Simulation summary

Compound, Space group, System, measured, Method, Calculated band gap [eV]
orthorhombic HfPdCuIn, Imm2, -, -, LDA, 0.00
V4AuC2P, P-6m2, -, -, r2SCAN+SOC, 0.00
rhombohedral In4NP3, R3m, +3% biaxial strain in the (0001) plane, -, HSE06, 0.00
rhombohedral Si3C, R3m, at 10 GPa, -, HSE03, 0.00
Hf2AlN3, Immm, -, -, vdW-DF-C09, 0.00
rutile ruthenium oxide, -, -, "band gap = 0 eV (a metal, no gap)", HSE06, 0.00
Be4S3O, Amm2, -, -, HSE06, 3.43
orthorhombic AgAlB4, Immm, -, -, r2SCAN+D3(BJ), 0.00